Calculated properties

hexagonal GaN, (0001) biaxial strain, ε = +2% by PBE -> electron band mass 0.14 m_0; vs experiment: unstrained GaN (P63mc): electron mass 0.22 m_e (300 K, experimental literature value)